First-principles data

Within r2SCAN, Rh2ZrAl (P4/mmm) is found to have an absorption of a small sphere in water (400 to 700 nm) of 15 μm²/μm³ and an absorption of a small sphere in water (700 to 1350 nm) of 6.4 μm²/μm³.
Within r2SCAN, monoclinic Rh1 Y2 Zn3 (Cm) is found to have an absorption of a small sphere in water (400 to 700 nm) of 20 μm²/μm³ and an absorption of a small sphere in water (700 to 1350 nm) of 4.5 μm²/μm³.
Within r2SCAN, monoclinic Ag2 Ga2 S3 Te1 (C2) is found to have a hole mass (at 30° from the normal to the ab plane) of 0.40 m_e, a hole mass (along b) of 1.1 m_e and a hole mass (at 30° from a) of 2.0 m_e.
Within r2SCAN+rVV10, monoclinic C16H16N2O2S2 (C2/c) is found to have an electron mass (along [10−1]) of 2.9 m_e, an electron mass (at 18° from [101]) of 7.8 m_e and an electron mass (along b) of 22 m_e.
tetragonal As1 Eu2 O1 Sb1 Sr2 (I4mm) was studied in r2SCAN+rVV10, where its electrons per atom (filled shells, O 2p) equals 4.9 and its band centre from the Fermi level (filled shells, O 2p) equals -4.89 eV.
RbLi4Ag3Cl12 (Im-3) was studied in r2SCAN, where its mean Bader basin volume (Rb) equals 25.4 Å³, its mean Bader basin volume (Li) equals 3.7 Å³, its mean Bader basin volume (Ag) equals 18.2 Å³ and its mean Bader basin volume (Cl) equals 28.2 Å³.
Within r2SCAN+U, monoclinic As1 O5 Pu1 Tl1 (C2/c) is found to have an electrons per atom (filled shells, Tl 6s) of 1.8, a band centre from the valence band top (filled shells, Tl 6s) of -2.87 eV, an electrons per atom (filled shells, Tl 6p) of 0.5, a band centre from the valence band top (filled shells, Tl 6p) of -3.13 eV, an electrons per atom (filled shells, Pu 6d) of 1.4 and a band centre from the valence band top (filled shells, Pu 6d) of -4.06 eV.
When Cl7 Fe1 Te1 (P1) is measured, the volume is 29.35 Å³/atom (diffraction). triclinic Cl7 Fe1 Te1 (P1) was studied in r2SCAN+U+rVV10, where its volume equals 28.2 Å³ per atom.
rhombohedral Cu6 Pd12 Sb1 (R-3) was studied in r2SCAN, where its volume equals 14.2 Å³ per atom.
Pd4Cu5Si (P-1) was studied in r2SCAN, where its mean Bader charge (Pd) equals -0.41 e, its mean Bader charge (Cu) equals 0.17 e and its mean Bader charge (Si) equals 0.78 e.
tetragonal Hf3 Pd4 Sb4 (I-42m) was studied in r2SCAN, where its calculated least direct gap equals 1.11 eV and its calculated band gap with spin-orbit coupling equals 0.67 eV.
Within r2SCAN+U, Rb3VF6 (P-1) is found to have a nearest neighbours (V–F) of 1.94 Å and a nearest neighbours (Rb–F) of 2.68 Å.
Within r2SCAN, hexagonal Au1 C2 S1 Ta4 (P-6m2) is found to have a states at the Fermi level per eV per atom of its element (Ta 5d) of 0.42, a states at the Fermi level per eV per atom of its element (Au 5d) of 0.11, a states at the Fermi level per eV per atom of its element (C 2p) of 0.060 and a states at the Fermi level per eV per atom of its element (S 3p) of 0.093.
Within r2SCAN, Y2Mg3Au9 (C222) is found to have a reflectance (450 nm) of 55 %, a reflectance (550 nm) of 64 %, a reflectance (633 nm) of 61 % and a reflectance (650 nm) of 61 %.
monoclinic Ag1 F5 V1 (C2/c) was studied in r2SCAN+U, where its nearest neighbours (V–F) equals 1.77 Å and its nearest neighbours (Ag–F) equals 2.41 Å.
orthorhombic Er1 Ge2 Ni1 (Cmcm) was studied in r2SCAN, where its mean interband ε2 from 800 to 2500 nm equals 28.